Calculated properties

HSE03 gives the (001) surface plane of tetragonal TiV3 (P4/nmm) (film 12.5 angstroms in thickness) a theoretical electronic band gap of 0.0 eV. DFT (r2SCAN) predicts that cubic Fe13Ge3 (Pm-3m) has a density of states within about 0.4 eV of the Fermi energy of 0.667 states/eV per atom, a spin polarisation near the Fermi level of -42.19 % and a maximum spin magnetic moment on a single atom of 2.763 μB. hybrid DFT (HSE06) gives the (110) surface plane of tetragonal Fe3Co2 (P4/mmm) (film 7.9 angstroms in thickness) (remark: doubtful: it includes the strain energy of another functional's geometry) a surface energy of 2.6 J/m². DFT (r2SCAN) predicts that the (110) surface of Pb5SSe4 (I4/m) (13.6 Å film) has a mean NN distance of 2.864 Å, a vertical distance between the film's topmost and bottommost nuclei of 12.15 Å and a shortest interatomic contact of 2.768 Å. HSEsol+SOC predicts that the (110) surface plane of tetragonal IrRh2Pt (P4/mmm) (film 3.8 angstroms in thickness) has a theoretical electronic band gap of 0.0 eV. HISS gives hexagonal CoPt5 (P-62m) a density of states within about 0.2 eV of the Fermi energy of 0.650 states/eV per atom, a spin polarisation near the Fermi level of -68.22 % and a maximum spin magnetic moment on a single atom of 2.448 μB. DFT (r2SCAN) predicts that the (111) surface of PuRh3 (Pm-3m) (9.1 Å film) has a surface energy of 1.9 J/m². DFT (r2SCAN) gives the (11-20) surface plane of rhombohedral Au3ZnSn3 (R-3) (film 7.9 angstroms in thickness) an E_vac − EF of 4.4 eV. PET-OMat-S (machine-learned potential) gives a neutral C vacancy (site 2 of 3) in Nb2Ti3C5 (R-3m) (40-atom cell, from the pure elements) a ΔEf of 0.5 eV. WC predicts that tetragonal Rb2NiCl5 (I4mm) has a theoretical width of the largest electronic gap close to EF of 0.539 eV and a theoretical energy of the lowest unoccupied state relative to the highest occupied state of 0.539 eV. DFT-PBEsol gives a Ni substitutional on Ir in tetragonal RuIr (I41/amd) (1-in-16 replacement) a density of states within about 0.4 eV of the Fermi energy of 0.982 states/eV per atom. MS-B86bl gives the (001) surface plane of monoclinic Mg4In3Ga2 (C2/m) (film 8.9 angstroms in thickness) a theoretical electronic band gap of 0.0 eV. PET-OMAD-S (machine-learned potential) predicts that Si substituting for As in SrPd2SnAs (Cmme) (1 in 6) has a substitutional energy of 0.1 eV. hybrid DFT (HSE06) predicts that orthorhombic BaMgS2 (Pnma) has a theoretical electronic band gap of 3.4 eV. DFT (r2SCAN) gives orthorhombic Ag3Au3Cu (Imm2) a density of states within about 0.4 eV of the Fermi energy of 0.255 states/eV per atom. mBJ gives clinopyroxene MgGeO3 (C2/c) a theoretical width of the largest electronic gap close to EF of 4.994 eV and a theoretical energy of the lowest unoccupied state relative to the highest occupied state of 4.994 eV. Experimentally, MgGeO3 (Pbca) has an optical gap of 5.68 eV (polycrystal, 295 K, diffuse reflectance).